Computed values

[DFT (PBEsol)] ZrTa2SiC4 (space group R3m): density of states within about 0.2 eV of the Fermi energy = 0.204 states/eV per atom
[HSE06 hybrid DFT] Pb2HgZnSe4 (space group Pmmm): density of states within about 0.2 eV of the Fermi energy = 0.190 states/eV per atom
[revTPSS] rhombohedral Ba2IrAu (space group R3m), (0001) biaxial strain, ε = +2.4% (remark: doubtful: the average over energy may be far from the value at the Fermi level itself, and can even change the other way): density of states within about 0.2 eV of the Fermi energy = 0.722 states/eV per atom
[MGGAC] orthorhombic Ru5Al2In (space group Cmmm): density of states within about 0.2 eV of the Fermi energy = 0.529 states/eV per atom, spin polarization near the Fermi level = -4.58 %, highest spin moment of any atom = 1.660 μ_B
[HSE06 hybrid DFT] Mo2Co (space group I4/mcm), -2.25% uniaxial strain along [110], other dimensions held: density of states within about 0.2 eV of the Fermi energy = 0.740 states/eV per atom
[SCAN+rVV10] hexagonal LaPdPb (space group P-6m2), with the lattice vectors of LaPdGa: density of states within about 0.2 eV of the Fermi energy = 0.555 states/eV per atom, avg. Fermi velocity vF = 4.395 10⁵ m/s
[DFT (PBEsol)] Fe3Pt (space group P2/m), on the lattice of Fe3Ni: density of states within about 0.2 eV of the Fermi energy = 1.031 states/eV per atom, avg. Fermi velocity vF = 3.165 10⁵ m/s, spin polarization near the Fermi level = -8.71 %, highest spin moment of any atom = 2.400 μ_B [experimental value: unstrained Fe3Pt (Pm-3m): ordered moment 2.7 μB (for Fe)]
[BLYP] orthorhombic CoPd5 (space group Cmmm), at p = 2.5 GPa: density of states within about 0.2 eV of the Fermi energy = 1.441 states/eV per atom, spin polarization near the Fermi level = -57.71 %, highest spin moment of any atom = 2.128 μ_B